Computed values

Ni5In3 (space group Cmmm, no. 65), +0.8% biaxial strain in the (010) plane
functional: HSE06
calculated VBM–CBM gap: 0.00 eV

ZrSe3 (space group Cmcm, no. 63), at 3 GPa
functional: rev-vdW-DF2
V/N: 21.9 Å³ per atom
measured: ZrSe3 (P21/m) at ambient pressure: volume 23.74 Å³/atom (diffraction)

2H-LiTaS2 (space group P63/mmc, no. 194)
functional: PBEsol
V/N: 15.4 Å³ per atom

Pb2YSbO6 (space group Fm-3m), on the lattice of Ba2YSbO6
functional: DD-RSH-CAM
calculated direct band gap: 4.292 eV
median of the optical transition energies: 7.921 eV

C7H5P (space group Pc)
functional: r2SCAN+rVV10
V/N: 11.6 Å³ per atom

Hf4InGa (space group Cmmm, no. 65), +2.4% uniaxial strain along [010]
functional: HSE06
DOS near EF (about ±0.2 eV): 0.298 states/eV per atom

CaMoF6 (space group R-3m, no. 166)
functional: r2SCAN
ρ_calc: 4.082 g/cm3
average nearest-neighbor distance ⟨dNN⟩: 2.026 Å
a: 7.035 Å
lattice parameter c: 7.119 Å
mean Ca-site bond distance (CN = 12): 2.668 Å

α-quartz SiO2
functional: PBEsol+D3(BJ)
mean clamped-ion dielectric constant: 2.489
long-wavelength refractive index n∞ averaged over polarisation directions: 1.577
optical anisotropy Δn (ne − no): 0.010
measured: electronic permittivity 2.4 (α-quartz), refractive index 1.552 (quartz, single crystal, at 515 nm), size of the birefringence 0.009 (quartz, approximate value)